* KCdIrH6 [F-43m, #216]: DSH calculated band gap 5.4 eV
* ordered WOI1.5Br2.5 [P1, #1]: DFT-HSE06 calculated band gap 1.0 eV
* MgMo2Pt3 [P4/mmm, #123]: r2SCAN+SOC calculated band gap 0.0 eV
* AlBP2 [P3m1, #156]: PBE0-1/3 calculated band gap 2.4 eV
* TiIrRhCd [I-4m2, #119], on the lattice of TiIrRhIn: HSE12 calculated band gap 0.0 eV
* MgHg2Zn3S6 [P3m1], at 1.5 GPa: DD-RSH-CAM calculated band gap 2.4 eV
* Si5C [I-4m2, #119], +2.25% biaxial strain in the (001) plane, other dimensions held: DFT-HSE06 (remark: doubtful) calculated band gap 0.3 eV
* SrPbSeO6 [P312]: DFT-r2SCAN calculated band gap 2.1 eV
* ordered Sn0.6Ge0.4 [R3m, #160]: PBEsol+D3 calculated band gap 0.0 eV
* TiMoS2Se2 [P-6m2]: DFT (LDA) calculated band gap 0.0 eV
* Tl3AsO4 [P63]: DFT-HSE06 calculated band gap 3.5 eV
* BeCdHgS3 [P3m1, #156]: DFT-HSE06 calculated band gap 1.9 eV
* MgSnF6 [Fm-3m], at 16 GPa: TASK calculated band gap 9.0 eV
* MnP-type WP [Pnma]: DFT-HSE06 calculated band gap 0.0 eV [experiment: band gap 0 eV (B31, a metal, no gap)]
* SnHfSi2O8 [Cmmm, #65], on the lattice of SnGeSi2O8: r2SCAN+rVV10 calculated band gap 4.3 eV
* YAgSe2 [P-421m]: DFT-HSE06 calculated band gap 1.9 eV
* Au2InSn3 [P-4m2]: MS2 calculated band gap 0.0 eV
* BaPbF6 [R-3, #148], +6.75% shear strain between [1-100] and [0001]: DFT-HSE06 calculated band gap 5.4 eV
* hexagonal-diamond Ge [P63/mmc, #194], +2.4% biaxial strain in the (0001) plane, other dimensions held: GFN1-xTB (tight binding) calculated band gap 0.0 eV
* CaVZnF6 [P312], +1.2% biaxial strain in the (0001) plane: DFT-HSE06 calculated band gap 2.9 eV
* CuZr2Sb3 [P-4m2, #115]: WC calculated band gap 0.0 eV
* ScNbP2 [R-3m, #166]: DFT-HSE06 calculated band gap 0.0 eV
* Cd3Se2Te [P3m1]: LC-ωPBE calculated band gap 5.5 eV
* Sc2Te3 [P21/m, #11]: SCAN+rVV10 calculated band gap 0.5 eV
* KCaAt3 [P63/mmc, #194]: DFT-HSE06 calculated band gap 3.1 eV
* ZrSiO4 [F-43m], on the lattice of TiSiO4: r2SCANh calculated band gap 6.3 eV [experiment: unstrained ZrSiO4 (I41/amd): band gap 7.1 eV (estimate from synchrotron-excited luminescence spectra)]
* CsTl2I3 [P-3m1, #164], on the lattice of CsK2I3: DFT-HSE06 calculated band gap 3.4 eV
* Bi2S2Se [Immm, #71]: TPSSh calculated band gap 1.3 eV
* ordered AlAs0.25Sb0.75 [P3m1, #156]: HSE06@PBE calculated band gap 0.9 eV
* Cd2GeO4 [C2/m, #12], on the lattice of Cd2HfO4: DFT-HSE06 calculated band gap 1.4 eV [experiment: unstrained Cd2GeO4 (Pnma): band gap 3.15 eV (powder, photoelectrolysis spectra)]
* NaGaSTe [P-3m1, #164], on the lattice of InGaSTe: HISS+SOC calculated band gap 0.0 eV
* ordered GaSb0.75P0.25 [P-43m, #215], -4.5% uniaxial strain along [111]: HISS (remark: doubtful) calculated band gap 0.7 eV